Crystal; Symmetry; System; Method; Result; observed
monoclinic Nb8AsP7; C2; -; PET-MAD-S 1.6 (machine-learned potential); "GH 98.41 GPa; VRH-averaged elastic modulus E 247.0 GPa"; -
cubic MgO; Fm-3m; -; PBE+D3; V/N 9.4 Å³/atom; volume = 9.35 Å³/atom (300 K, diffraction)
orthorhombic CoNiB; Ima2; -; AM05; theoretical VBM–CBM gap 0.00 eV; -
monoclinic CoNi2Cu3Sn2; Pm; uniaxial [100] strain of +1.5%; MACE-MPA-0 (machine-learned potential); V/N 13.5 Å³/atom; -
tetragonal TaTiO4; P-421m; at the lattice parameters of TaNbO4; DFT-PBEsol; net spin moment 0.06 μ_B/atom; -
tetragonal Ba2HfTe4; I4/mmm; -; DFT-PBE; ΔEf -1.29 eV per atom; -
alpha-NaFeO2-type KBiS2; -; at the lattice parameters of TlBiS2; revPBE; lowest zone-centre optic mode frequency (negative when imaginary) 68.01 cm-1; -
tetragonal ScZn2Ge; P4/mmm; -; SevenNet-0 (machine-learned potential); "C44 18.12 GPa; Poisson's ratio (Voigt–Reuss–Hill average) 0.393; aggregate compressional wave velocity VP 4.425 km/s; transverse acoustic velocity vT in polycrystalline form 1.860 km/s; Debye temperature ΘD from the average sound velocity 243.9 K"; -